At the HSE06 level, the Ba_La defect in La2GaAlO6 (space group R-3, No. 148) (1 out of 6) shows a calculated max. energy gap near EF of 5.726 eV and a calculated E_gap (HOMO-LUMO) of 0.000 eV.
At the PBEsol level, Ti3Co (space group Pm-3m, No. 221) shows a density ρ of 5.808 g/cm³, an average distance from each atom to its closest neighbor of 2.736 angstrom, a unit-cell edge length a of 3.869 angstrom, an average distance between Ti and its 12 nearest neighbours of 2.736 angstrom and an average distance between Co and its 12 nearest neighbours of 2.736 angstrom.
According to r²SCAN+D3(BJ), WMoTe2Se2 (space group Pm) has an average distance between Te and its 3 nearest neighbours of 2.713 angstrom.
At the HSE06 level, the (100) face of Mg2SnSiN4 (space group I-4, No. 82) (4.7 Å thin film) shows a valence band maximum below the vacuum level of 5.03 eV.
At the PBE level, the (010) surface of Sr2Si (space group Pnma) (10.2 Å film) shows a valence band maximum below the vacuum level of 2.62 eV.
According to AM05, rhombohedral Sb (space group R-3m, No. 166) (remark: doubtful) has a density of states within about 0.4 eV of the Fermi energy of 0.145 states/eV per atom.
According to PBE, the (11-20) face of CdMnTe2 (space group P-3m1, No. 164) (4.2 Å thin film) has a magnetic moment of 1.25 μ_B/atom.
According to PBE, the (11-20) surface of theta-TaN (space group P-6m2) (8.8 Å film) has a density of states within about 0.2 eV of the Fermi energy of 0.510 states/eV per atom.
According to SevenNet-0 (machine-learned potential), the neutral V_O defect (site 7 of 8) in ZrTi3O8 (space group Cm, No. 8) (36 atoms per supercell, pure elements as reference) has a ΔEf of 4.65 eV.
According to r2SCAN, the Mo_V defect in cubic VO (1 out of 16) has a density of states within about 0.4 eV of the Fermi energy of 0.117 states/eV per atom, a spin polarization near the Fermi level of -52.02 %, a total magnetic moment per cell of 0.994 μB and a highest spin magnetic moment among all atomic sites of 2.433 μB.
According to rev-vdW-DF2, the neutral V_Mo defect in MoSeTe (space group P63mc, No. 186) (24 atoms per supercell, pure elements as reference) has a ΔEf of 3.68 eV.
According to PET-OMAD-S (machine-learned potential), ZrTiN (space group Cmmm, No. 65) has an E_f of -1.45 eV atom⁻¹.
At the HSE06@PBE level, Sn2GeSiO8 (space group C2, No. 5) shows a calculated max. energy gap near EF of 3.468 eV and a calculated E_gap (HOMO-LUMO) of 3.468 eV.
According to MACE-MPA-0 (machine-learned potential), the neutral V_Sc defect (site 2 of 3) in Sc2InN3 (space group C2/m, No. 12) (24 atoms per supercell, pure elements as reference) has a ΔEf of 6.87 eV.
According to PBE, the Ti_Y defect (site 3 of 4) in YInN2 (space group Imm2, No. 44) (1 out of 8) has a unit-cell edge length a of 4.812 angstrom, a lattice parameter b of 4.815 angstrom, a unit cell dimension c of 19.08 angstrom, a ⟨d⟩ from the doped site to its 6 NNs of 2.260 angstrom and a volume change per atom of -1.288 %.
According to PBE, M'-YTaO4 (remark: doubtful: it includes the strain energy of another functional's geometry) has an E_f of -3.25 eV atom⁻¹. When it is measured, the formation enthalpy is -2067 kJ/mol (M' monoclinic, powder, 298 K, oxide melt solution calorimetry with literature oxide enthalpies).